Computed values

crystal, symmetry, system, theory, atomic volume [Å³ per atom], lab value
CrMnGe2, "Fm-3m, cubic", -, PBE, 13.3, -
half-Heusler BiNiMg, -, at a pressure of 3 GPa, PBEsol, 18.9, -
RuFeCr2N, "P4/mmm, tetragonal", at a pressure of 4.5 GPa, r2SCAN, 10.4, -
orthorhombic lithium magnesium nitride, -, ε_biax = -4.5% in the (100) plane, PET-MAD-S 1.6 (machine-learned potential), 9.6, -
CaRh2, Fd-3m, at 7.5 GPa, PBE, 17.1, -
fcc titanium, -, -, PBE, 17.4, Ti (P63/mmc): volume = 17.64 Å³/atom (diffraction)
MoSTe, "R3m, rhombohedral", uniaxial [1-100] strain of -1%, r2SCAN+D3(BJ), 21.0, -
LiF, Fm-3m, -, SCAN, 7.8, volume = 8.17 Å³/atom (diffraction)